MACE-MPA-0 (machine-learned potential) run on FePt₄Pd₃ intermetallic (space group I4/mmm) finished: atomic volume = 15.1 Å^3/atom
PET-OMat-S (machine-learned potential) run on calcium tin nitride (Ca₂SnN₂) (space group C2/m) finished: atomic volume = 17.3 Å^3/atom
r²SCAN run on cobalt palladium ruthenium germanide (CoPd₂RuGe₈) (space group C2) finished: atomic volume = 16.1 Å^3/atom
SCAN run on hafnium sulfide (Hf₂S₃) (space group C2/m) finished: atomic volume = 19.4 Å^3/atom
rVV10 run on C22H24S2 (space group P-1), at 1 GPa finished: atomic volume = 8.5 Å^3/atom [measured: C22H24S2 (P-1) at ambient pressure: volume 9.79 Å³/atom (300 K, diffraction)]
GGA-PBEsol run on Fe3Co5 (space group Pmmm) finished: atomic volume = 10.8 Å^3/atom
DFT-LDA run on La2CoNiCu2Si4 (space group P4mm), +3% biaxial strain in the (110) plane finished: atomic volume = 16.2 Å^3/atom
GGA-PBEsol run on Cu₄Pd₃Sn₃ intermetallic (space group P3m1) finished: atomic volume = 17.2 Å^3/atom
MACE-MPA-0 (machine-learned potential) run on barium strontium titanium oxide (Ba₃SrTi₄O₁₀) (space group I4/mmm) finished: atomic volume = 14.7 Å^3/atom
HSE run on Cs2CuAsCl6 (space group Fm-3m) finished: atomic volume = 26.7 Å^3/atom
HSE run on Rb₂NiBrCl₂I (space group Amm2) finished: atomic volume = 36.8 Å^3/atom
DFT-LDA run on C₃H₇NO₂ (space group P1̄) finished: atomic volume = 8.0 Å^3/atom [measured: volume 9.91 Å³/atom (diffraction)]